SrAu2Se2 (C2/c) by PET-OMat-S (machine-learned potential) (remark: doubtful; without LO-TO splitting) -> top optical phonon 219 cm-1
BaLaSe₂F (No. 129) by PET-MAD-S 1.6+D3(BJ) (machine-learned potential) (remark: without LO-TO splitting) -> top optical phonon 305 cm-1
ordered MgSn₀.₇₅Ge₀.₂₅As₂ (No. 1), +2% uniaxial strain along [001], other dimensions held by LC-ωPBE -> calculated smallest direct gap 5.696 eV
ordered Sr₀.₅Ca₀.₅O (No. 164), P-3m1 order with 38% unlike pairs by rigid-ion Morse (force field) -> energy relative to the P-3m1 order with 25% unlike pairs 0.061 meV/atom
Pt₃Ni₄Cu (No. 139), at 5 GPa by PET-OMat-S (machine-learned potential) -> volume 12.6 Å³/atom
Ga2Al5Sb7 (R3m), +1% biaxial strain in the (0001) plane by r²SCAN -> mean electron mass 0.12 m_e
TaVGe (No. 74), -0.8% uniaxial strain along [100] by r²SCAN -> volume 14.9 Å³/atom
TiMoRuCo₃ (No. 160) by PET-OMat-S (machine-learned potential) (remark: without LO-TO splitting) -> top optical phonon 363 cm-1
1T-hafnium diselenide, +3% uniaxial strain along [1-100] by r2SCAN+D3(BJ) -> mean electron mass 0.48 m_e
Zr₃Co₄Ge₄ (No. 71) by PBEsol -> density of states within about 0.4 eV of the Fermi level 0.744 states/eV per atom
YBrClI (No. 2), -0.5% uniaxial strain along [010] by LDA -> hole mass (harmonic mean over directions) 3.620 m_e
RuGe (No. 12), -2% uniaxial strain along [001] by PBEsol -> calculated band gap 0.00 eV; vs observed: unstrained RuGe (B20 cubic, P213): band gap 0.15 eV (ceramic, electrical resistivity)